{"compound": "ScInS2", "space_group": "P63/mmc", "system": "(10-10) biaxial strain, ε = -0.5%", "method": "HSE06", "mean atomic volume [Å3/atom]": 22.4}
{"compound": "Nb4CuTe8", "space_group": "F-43m", "method": "HSE06", "mean atomic volume [Å3/atom]": 26.1}
{"compound": "CCl3F3Si", "space_group": "C2/m", "method": "HSE06+D3", "mean atomic volume [Å3/atom]": 22.0, "observed": "volume = 21.24 Å³/atom (diffraction)"}
{"compound": "VAg6In", "space_group": "P4/mmm", "method": "PBEsol", "remark": "not the ground state", "mean atomic volume [Å3/atom]": 17.1}
{"compound": "Hf3ZrSb2As2", "space_group": "P-3m1", "system": "5% unlike-species pairs, P-3m1 ordering", "method": "PET-MAD-S 1.6 (machine-learned potential)", "mean atomic volume [Å3/atom]": 21.8}
{"compound": "Cs3VTe4", "space_group": "I-43m", "method": "r²SCAN", "mean atomic volume [Å3/atom]": 47.9}
{"compound": "Sn2MnTe2F2", "space_group": "P-4m2", "method": "HSE06", "mean atomic volume [Å3/atom]": 23.9}
{"compound": "Zr8NiRuGa2", "space_group": "P422", "method": "r²SCAN", "mean atomic volume [Å3/atom]": 19.8}
{"compound": "CsKInBi", "space_group": "R3m", "method": "MACE-MPA-0+D3(BJ) (machine-learned potential)", "mean atomic volume [Å3/atom]": 43.8}
{"compound": "1T-HfS2", "space_group": "P-3m1", "system": "-2% uniaxial strain along [0001]", "method": "rev-vdW-DF2", "mean atomic volume [Å3/atom]": 21.6}
{"compound": "Ni2CoGe", "space_group": "F-43m", "method": "PBEsol", "mean atomic volume [Å3/atom]": 11.0}
{"compound": "Ag2TlO4", "space_group": "I41/a", "method": "PBEsol", "mean atomic volume [Å3/atom]": 12.6}
{"compound": "Hf5ZrC2P2", "space_group": "Amm2", "system": "(100) biaxial strain, ε = -1.5%", "method": "r²SCAN", "mean atomic volume [Å3/atom]": 15.7}
{"compound": "AlB2-type NbB2", "space_group": "P6/mmm", "system": "+2.4% biaxial strain in the (10-10) plane", "method": "HSE06", "mean atomic volume [Å3/atom]": 9.4}
{"compound": "RhCo4", "space_group": "I4/m", "method": "PBEsol", "mean atomic volume [Å3/atom]": 11.2}
{"compound": "Mo3B2", "space_group": "P4/mbm", "method": "mBEEF", "mean atomic volume [Å3/atom]": 11.2}